Computed values

## tetragonal Zn₄SnSe₅ (I4/mmm)
PET-OMat-S (machine-learned potential) results
V/N: 21.2 Å3/atom

## thortveitite-type Mg₂As₂O₇ (C2/m)
CHGNet 0.3.0 (machine-learned potential) results
V/N: 12.3 Å3/atom
experiment: volume = 11.77 Å³/atom (diffraction)

## Zr2AgCu3 (P3m1)
optB86b-vdW results
V/N: 16.5 Å3/atom

## TaTi3Si4 (Pmmm)
r2SCAN results
V/N: 14.8 Å3/atom

## tetragonal Ca₂NbSnO₆ (I4/m)
r2SCAN results
V/N: 12.7 Å3/atom

## tetragonal Ni₆CuAl (P4/mmm)
MACE-MPA-0 (machine-learned potential) results
V/N: 11.2 Å3/atom

## hexagonal BiTeF (P6₃mc)
PBEsol+D3(BJ) results
V/N: 25.2 Å3/atom

## CaBSnN (P4/nmm)
PBEsol results
V/N: 17.2 Å3/atom

## rhombohedral SnSiGe₂ (R3m)
GFN1-xTB (tight binding) results
V/N: 25.3 Å3/atom

## trigonal Mg₂SSe (P3m1), under an applied pressure of 4 GPa
PET-OMat-S (machine-learned potential) results
V/N: 23.2 Å3/atom

## tetragonal Ti₂CS₂ (I4/mmm)
PBE+D3(BJ) results
V/N: 16.6 Å3/atom

## CaMgCuS3 (P-62m)
PBEsol results
V/N: 20.5 Å3/atom

## FeAg12Cd3 (Pmm2)
PBE results
V/N: 18.1 Å3/atom

## trigonal Zn₂SSe (P3m1)
LDA results
V/N: 20.2 Å3/atom

## orthorhombic Ba₃B₂As₄ (P2₁2₁2₁), under an applied pressure of 6 GPa
PET-OMat-S (machine-learned potential) results
V/N: 27.3 Å3/atom

## orthorhombic CdHgBe₃Se₅ (Imm2), uniaxial [100] strain of -2.4%
PBE results
V/N: 21.5 Å3/atom